First-principles data

α-PbF₂(010) surface in Pnma, #62, 7.7 Å thick | DFT (PBE) | ionization potential 6.34 eV
Ga₃In₄As₄Sb₃ in P1, #1, neutral Sb vacancy (next to 4 In), 28-site supercell | DFT (PBEsol) | average outward displacement of the defect's nearest neighbors -0.376 angstrom | max. displacement of host atoms 0.802 angstrom
GeSiC₂ in P3m1, #156, neutral C vacancy (next to 4 Ge), 32-atom supercell, referenced to the pure elements | r2SCAN meta-GGA (remark: doubtful: it includes the strain energy of another functional's geometry) | E_f 2.42 eV
C15 Ir₂Sr, Ag-on-Ir substitution, 1 of 16 replaced | DFT (PBEsol) | N(E) within ~0.4 eV of EF 0.844 states/eV per atom
α-Fe(001) surface, 17.0 Å thick | r2SCAN meta-GGA | N(E) within ~0.2 eV of EF 0.661 states/eV per atom | spin polarisation of the electronic states near the Fermi level -60.87 % | highest spin magnetic moment among all atomic sites 3.200 μB
Ni₃CoSi₈ in Pmmm, #47, neutral interstitial Ni, 24-atom supercell, referenced to the pure elements | DFT-LDA (remark: doubtful: it includes the strain energy of another functional's geometry) | E_f 0.59 eV
TiNbSi4 in F222 | DFT (PBEsol) | N(E) within ~0.4 eV of EF 0.278 states/eV per atom
PtPdSi2 in P21/m | PET-OMAD-S (machine-learned potential) | incompressibility 171 GPa
Pb2GeSn in R3m | DFT-LDA | N(E) within ~0.4 eV of EF 0.231 states/eV per atom
Al₂In₃P₃As₂ in R3m, #160 | DFT (PBE) | min. optical phonon freq. at Γ (imag. as negative) 37.45 cm⁻¹
WTa₃N₄ in P-6m2, #187, Mo-on-Ta substitution (site 2 of 2), 1 of 12 replaced | r2SCAN meta-GGA | N(E) within ~0.4 eV of EF 0.302 states/eV per atom
SnZnO₃ in C2/m, #12 | DFT-LDA | electron effective mass m* 0.18 mₑ
Bi₂MnS₄ in R-3m, #166, two-dimensional crystal, 1 monolayer | DFT-LDA | ionization potential 5.69 eV
CdI2-type H₂ZnO₂ | MACE-MPA-0+D3(BJ) (machine-learned potential) | second-order elastic constant C44 32.46 GPa | Poisson's ratio νH in the Hill approximation 0.289
Be₂B, (111) surface slab, ~11 Å thick, outermost Be replaced by Ti | DFT (PBE) | mean nearest-neighbour (NN) spacing 2.012 angstrom | thickness between the outermost atoms 10.23 angstrom | distance from a substituent to the closest unsubstituted atom of the slab 2.163 angstrom
GaAlS₂Te in Imm2, #44, Bi-on-Te substitution (next to 2 Ga), 1 of 6 replaced | r2SCAN meta-GGA | calculated largest spacing between adjacent energy levels near the Fermi level 1.055 eV | calculated HOMO-LUMO gap 1.055 eV
SrHBr in P4/nmm, #129, neutral H vacancy, 24-site supercell | AM05 (remark: doubtful: a missing or small moment may come from starting with too little spin, or none) | net magnetic moment of the simulation cell (spin only) 0.000 μB | highest spin magnetic moment among all atomic sites 0.000 μB
Mg4Cd3O7 in C2/m | HSE03 | calculated bandgap 2.24 eV
cubic diamond (C), Al substitutional, 1 of 32 replaced | MACE-MPA-0 (machine-learned potential) | ΔE_sub 5.40 eV
Co(111) surface in Fd-3m, #227, 9.4 Å thick | r2SCAN+rVV10 | net magnetization 1.87 μB/atom
BN in P-6m2, #187, two-dimensional crystal, 3L | HSE06 hybrid DFT | E_vac − E_CBM 0.84 eV [expt.: BN (cubic, F-43m): electron affinity -0.3 eV]
SnSiO₄ in Pmn2₁, #31 | DFT (PBEsol) | volumetric mass density 5.858 g/cm³ | mean nearest-neighbour (NN) spacing 1.865 angstrom | length of lattice vector a 2.963 angstrom | b lattice parameter 9.094 angstrom | c-axis lattice parameter 4.435 angstrom | avg. distance from Sn to its 6 NNs 2.031 angstrom
ScLiS₂ in R-3m, #166, Cl-on-S substitution, 1 of 14 replaced | DFT (PBE) | length of lattice vector a 3.690 angstrom | c-axis lattice parameter 18.28 angstrom | average bond length at the dopant site (6 nearest neighbors) 2.776 angstrom | relative variation of the volume per atom -0.171 %
TaMoN2 in P-3m1, (10-10) surface, 9.9 Å film | DFT (PBEsol) (remark: doubtful: it includes the strain energy of another functional's geometry) | surface formation energy 2.30 J m-2
CdMgSn₂O₄, two-dimensional crystal | DFT (PBE) (remark: doubtful) | E_vac − E_CBM 3.49 eV
TaTiGe₂Si₂ in C2, #5 | r2SCAN meta-GGA | N(E) within ~0.2 eV of EF 0.279 states/eV per atom
MoWSe₄, two-dimensional crystal | HSE06@PBE | calculated bandgap 2.03 eV
Co₂C in Pnnm, #58 | DFT (PBEsol) | length of lattice vector a 4.313 angstrom | b lattice parameter 4.328 angstrom | c-axis lattice parameter 2.852 angstrom | volumetric mass density 8.102 g/cm³ | mean nearest-neighbour (NN) spacing 1.884 angstrom | closest atom–atom distance 1.884 angstrom [expt.: a = 4.371, b = 4.447, c = 2.897 Å (diffraction, on the paper's own axes), density 7.76 g/cm³]
TiO₂(010) surface in Pnma, #62, 9.4 Å thick | HSE06 hybrid DFT | calculated bandgap 4.42 eV [expt.: TiO2 (TiO2(B)): band gap 3.0 eV (n-type)]
Co₂CaP₂(100) surface in I4/mmm, #139, 7.6 Å thick | DFT-LDA | surface formation energy 1.67 J m-2
BPS₄ in I-4, #82 | DFT (PBEsol) | mean clamped-ion dielectric constant 6.615 | polarization-averaged long-wavelength refractive index 2.572 | birefringence (ne − no) -0.018
PbSi₅C₆(10-10) surface in P31m, #157, 9.6 Å thick | DFT-LDA | ionization potential 6.10 eV